With r2SCAN+rVV10, we obtain for SrBiBS₄ (No. 12) an energy of formation of -1.07 eV/atom. Calculations on the (111̄) face of X2-scandium oxyorthosilicate with r2SCAN+rVV10 yield a surface energy of 1.37 J/m2. With HSEsol, we obtain for KLaTe2 (R-3m) a volume of 37.9 Å³/atom. As measured, KLaTe2 (R-3m) has a volume of 38.36 Å³/atom (diffraction). With r²SCAN, we obtain for VCo₂Ni (No. 166) a density of 8.69 g/cm³, an energy above competing phases of 14 meV/atom, a cohesive energy of 4.81 eV/atom and a states at Fermi level of 0.61 per eV per atom.